Calculated properties

lanthanum iridium oxide (La₂IrO₅) (I4/m) by r²SCAN -> lattice constant a 9.110 Å, lattice constant c 5.699 Å, density 7.723 g/cm³, mean distance to the nearest neighbour 2.102 Å, shortest distance from Ir to its first shell of neighbours 1.931 Å, longest distance from Ir to its first shell of neighbours 1.931 Å
manganese boride (Mn₅B₂) (C2/c) by PBEsol -> lattice constant a 11.22 Å, lattice constant b 4.372 Å, lattice constant c 5.226 Å, density 7.737 g/cm³, mean distance to the nearest neighbour 2.038 Å, β of the conventional cell 97.17 °
β-boric oxide by r²SCAN -> lattice constant a 7.808 Å, lattice constant b 4.618 Å, lattice constant c 4.132 Å, density 3.103 g/cm³, mean distance to the nearest neighbour 1.424 Å; vs observed: a = 7.804 Å (powder X-ray diffraction, on the paper's own axes), density = 3.11 g/cm³ (B2O3-II)
LaYAg₃Zn intermetallic (Cm), -2% biaxial strain in the (100) plane by r²SCAN -> lattice constant a 10.78 Å, lattice constant b 4.567 Å, lattice constant c 7.042 Å, density 7.702 g/cm³, mean distance to the nearest neighbour 2.835 Å, shortest distance from Zn to its first shell of neighbours 2.629 Å
Ru₂Cu₇Al₃ intermetallic (I-4m2) by r²SCAN -> lattice constant a 3.686 Å, lattice constant c 22.03 Å, density 8.077 g/cm³, mean distance to the nearest neighbour 2.563 Å, shortest distance from Cu to its first shell of neighbours 2.534 Å, longest distance from Cu to its first shell of neighbours 2.678 Å
CBr₃F₃Ge (C2/m), at 4 GPa by HSE06+D3 -> lattice constant a 11.61 Å, lattice constant b 8.600 Å, lattice constant c 6.340 Å, density 4.003 g/cm³, mean distance to the nearest neighbour 1.761 Å, shortest distance from C to its first shell of neighbours 1.336 Å
Nb3CrAl2C2 (P3m1) by r²SCAN -> lattice constant a 3.053 Å, lattice constant c 13.55 Å, density 6.204 g/cm³, mean distance to the nearest neighbour 2.278 Å
NaCuCdS2 (P3m1), at 4.5 GPa by HSE06 -> lattice constant a 3.922 Å, lattice constant c 7.038 Å, density 4.660 g/cm³, mean distance to the nearest neighbour 2.474 Å, shortest distance from Cd to its first shell of neighbours 2.496 Å, longest distance from Cd to its first shell of neighbours 2.526 Å
RhPtNiGa intermetallic (F-43m) by PBEsol -> lattice constant a 5.948 Å, density 13.46 g/cm³, mean distance to the nearest neighbour 2.575 Å, shortest distance from Rh to its first shell of neighbours 2.575 Å, longest distance from Rh to its first shell of neighbours 2.575 Å
S (P21/c), at 1.5 GPa by HSE06+D3 -> lattice constant a 10.37 Å, lattice constant b 7.140 Å, lattice constant c 15.10 Å, density 2.221 g/cm³, mean distance to the nearest neighbour 2.029 Å, shortest distance from S to its first shell of neighbours 2.026 Å; vs observed: S (phase not stated) at ambient pressure: density = 2 g/cm³ (293 K, lower of two allotrope values)
KAgRuCl6 (P312) by r²SCAN -> lattice constant a 6.664 Å, lattice constant c 6.597 Å, density 3.015 g/cm³, mean distance to the nearest neighbour 2.466 Å
Ga₂Al₄N₅P (P3m1) by r²SCAN -> lattice constant a 3.233 Å, lattice constant c 15.97 Å, density 4.003 g/cm³, mean distance to the nearest neighbour 1.934 Å
Ta₃Nb₄Co₆ intermetallic (R-3m), -1.5% biaxial strain in the (0001) plane by r²SCAN -> lattice constant a 4.881 Å, lattice constant c 26.13 Å, density 11.72 g/cm³, mean distance to the nearest neighbour 2.521 Å, shortest distance from Co to its first shell of neighbours 2.383 Å, longest distance from Co to its first shell of neighbours 2.972 Å
vanadium zirconium platinum sulfide (VZrPt₂S₈) (P3m1), at 0.5 GPa by r2SCAN+D3(BJ) -> lattice constant a 3.525 Å, lattice constant c 21.21 Å, density 5.740 g/cm³, mean distance to the nearest neighbour 2.426 Å, shortest distance from V to its first shell of neighbours 2.411 Å, longest distance from V to its first shell of neighbours 2.422 Å
lanthanum copper oxide (La₂Cu₂O₅) (Pbam), +2.4% biaxial strain in the (001) plane by r²SCAN -> lattice constant a 5.568 Å, lattice constant b 10.76 Å, lattice constant c 3.834 Å, density 7.015 g/cm³, mean distance to the nearest neighbour 2.047 Å, shortest distance from Cu to its first shell of neighbours 1.918 Å; vs observed: La2Cu2O5 (Pbam): a = 5.535, b = 10.449, c = 3.873 Å (10 K, diffraction, on the paper's own axes)
SrRuO3 (Imma), -2% biaxial strain in the (010) plane by r²SCAN -> lattice constant a 5.424 Å, lattice constant b 7.937 Å, lattice constant c 5.517 Å, density 6.619 g/cm³, mean distance to the nearest neighbour 2.065 Å, shortest distance from Ru to its first shell of neighbours 1.953 Å; vs observed: unstrained SrRuO3 (orthorhombic, Pnma): density = 6.484 g/cm³
Ca₂Au₂Ga₃Al intermetallic (Cm), +1.2% uniaxial strain along [100] by r²SCAN -> lattice constant a 10.45 Å, lattice constant b 4.453 Å, lattice constant c 6.791 Å, density 7.463 g/cm³, mean distance to the nearest neighbour 2.734 Å, shortest distance from Al to its first shell of neighbours 2.628 Å
GdNbO4 (C2/c) by PBEsol -> lattice constant a 7.051 Å, lattice constant b 11.03 Å, lattice constant c 5.082 Å, density 6.996 g/cm³, mean distance to the nearest neighbour 1.958 Å, β of the conventional cell 131.0 °; vs observed: b = 11.09 Å (diffraction, on the paper's own axes)
Fe₂Co₇Pt₃ intermetallic (Cm), -1% biaxial strain in the (001) plane by PBEsol -> lattice constant a 13.07 Å, lattice constant b 2.590 Å, lattice constant c 8.352 Å, density 13.03 g/cm³, mean distance to the nearest neighbour 2.433 Å, shortest distance from Co to its first shell of neighbours 2.383 Å
L12 Fe₃Ga (Pm-3m) by PBEsol -> lattice constant a 3.598 Å, density 8.457 g/cm³, mean distance to the nearest neighbour 2.544 Å, shortest distance from Ga to its first shell of neighbours 2.544 Å, longest distance from Ga to its first shell of neighbours 2.544 Å; vs observed: a = 3.701 Å (diffraction)
SNF (P-42₁c), at 2 GPa by r2SCAN+D3(BJ) -> lattice constant a 8.834 Å, density 2.784 g/cm³, mean distance to the nearest neighbour 1.573 Å, shortest distance from N to its first shell of neighbours 1.540 Å, longest distance from N to its first shell of neighbours 1.643 Å; vs observed: SNF (tetragonal, P-421c) at ambient pressure: density = 2.326 g/cm³ (293 K); SNF (P-421c) at ambient pressure: a = 9.193, c = 4.299 Å (structure refinement)
lead vanadium sulfide (PbVS₃) (Cmc2₁), spins ferromagnetic by PBEsol -> lattice constant a 6.410 Å, lattice constant b 12.41 Å, lattice constant c 5.661 Å, density 5.227 g/cm³, mean distance to the nearest neighbour 2.350 Å
K2InBiBr6 (R3) by PBEsol -> lattice constant a 7.951 Å, lattice constant c 20.58 Å, density 3.897 g/cm³, mean distance to the nearest neighbour 2.975 Å
Pb₅S₂SeTe₂ (I4mm) by r²SCAN -> lattice constant a 4.420 Å, lattice constant c 31.96 Å, density 7.628 g/cm³, mean distance to the nearest neighbour 2.937 Å, shortest distance from Se to its first shell of neighbours 2.867 Å, longest distance from Se to its first shell of neighbours 3.126 Å